When the CdInAlO4 (11-20) surface [R3m, no. 160] (5.0 Å film) is calculated with PBE, the electron affinity is 4.68 eV.
When the (001) facet of distrontium cuprate (Sr2CuO3) [Immm, no. 71] (6.3 Å film) is calculated with PBEsol, the work function is 2.11 eV.
When the ordered Ag2Se0.5Te0.5 (010) surface [Pc, no. 7] (8.7 Å film) is calculated with r2SCAN, the surface energy is 0.41 J/m2.
When the chalcopyrite zinc tin phosphide (110) surface (6.0 Å film) is calculated with vdW-DF-cx, the calculated smallest direct gap is 0.590 eV. In the lab, ZnSnP2 (chalcopyrite, I-42d) shows a band gap of 1.45 eV (300 K, direct, undoped).
We ran PBEsol+D3(BJ) on the (110) surface of LiI [Fm-3m] (10.6 Å film) and found that its surface energy is 0.47 J/m2.
When Sr substituting for K in KO3Cl phase II [R3m, no. 160] (1 in 7) is calculated with PBEsol, the largest spin moment on one atom is 0.075 μB.
We ran PBE+D3(BJ) on InSbTe3 [R3m] and found that its lattice constant a is 4.281 Å, its lattice constant c is 29.16 Å, its density is 6.669 g/cm³, its mean distance to the nearest neighbour is 2.984 Å and its mean spacing of the layers is 9.719 Å.
When Bi2InSbS6 [Cm, no. 8] is calculated with PBE+D3(BJ), the energy of formation is -0.44 eV/atom.
When the ordered CdS0.5Se0.5 (11-20) surface [R3m, no. 160] (6.4 Å film) is calculated with PBEsol, the calculated band gap is 1.59 eV.
When Y2Pd2Pb [P4/mbm, no. 127] is calculated with PET-OMAD-S (machine-learned potential), the volume is 21.8 Å³/atom. In the lab, it shows a volume of 21.95 Å³/atom (diffraction).
We ran r2SCAN+D3(BJ) on a sheet of Mo2SSe2Te [P21/m] (1 layer) (remark: doubtful) and found that its ionization energy is 5.28 eV.
We ran PBE on the (010) surface of TiVCo2Si2 [P21/m] (5.4 Å film) and found that its density of states within about 0.2 eV of the Fermi level is 1.188 states/eV per atom.
When a thin (010)-oriented layer of WZrSi2 (about 10 Å thick (on the ordered crystal's own axes), with Ta for the outermost Zr) is calculated with PBE+SOC, the work function is 4.09 eV.
When a neutral Cs interstitial in Cs2SnI6 [Fm-3m] (36-atom cell) is calculated with PBE, the largest shift of a host atom is 1.917 Å.
When Br substituting for Se (site 1 of 2) in ordered GeS0.5Se1.5 [C2, no. 5] (under +2% of biaxial strain in the (100) plane ({001} on the underlying tetragonal axes), 1 in 18) is calculated with PBE, the lattice constant a is 10.99 Å, the lattice constant b is 6.189 Å, the lattice constant c is 6.065 Å, the mean distance from the doped site to its 2 nearest neighbours is 2.566 Å and the change in volume per atom is 1.782 %.
We ran LDA on the (110) surface of LiGaS2 [Pna21] (10.1 Å film) (remark: doubtful: it includes the strain energy of another functional's geometry) and found that its surface energy is 0.76 J/m2.
When a neutral Sn monovacancy in ordered Sn0.5Ge0.5O2 [Cmmm, no. 65] (24-atom cell, from the pure elements) is calculated with PBE (remark: doubtful: it includes the strain energy of another functional's geometry), the defect formation energy is 10.52 eV.
We ran HSE06 on a neutral Cd-on-Hg antisite defect in ordered Cd0.5Hg0.5Se [P3m1, no. 156] (36-atom cell) and found that its calculated widest gap near the Fermi level is 0.685 eV and its calculated gap between filled and empty levels is 0.685 eV.
When a thin (0001)-oriented layer of Rb3Bi (about 12 Å thick, with K for the outermost Rb) is calculated with HSE03, the calculated band gap is 0.36 eV.
When the IrSbS (100) surface [Pmn21, no. 31] (5.8 Å film) is calculated with LDA, the mean distance to the nearest neighbour is 2.343 Å, the distance between the film's outermost nuclei is 3.850 Å and the shortest distance between two atoms is 2.215 Å.
When the LuScAlN3 (010) surface [Imm2, no. 44] (9.0 Å film) is calculated with HSE06, the electron affinity is 2.36 eV.
When As4P3I3 [Cm, no. 8] is calculated with PBE+D3(BJ), the lattice constant a is 14.16 Å, the lattice constant b is 3.696 Å, the lattice constant c is 10.07 Å, the density is 4.885 g/cm³, the mean distance to the nearest neighbour is 2.465 Å and the β of the conventional cell is 93.92 °.
We ran LDA on a (0001) film of HfTi3 (about 9 Å thick, with In for the outermost Hf) and found that its net moment is 0.03 μB/atom.
When the ordered AlP0.5Sb0.5 (11-20) surface [P3m1, no. 156] (8.2 Å film) is calculated with PBEsol, the surface energy is 0.55 J/m2.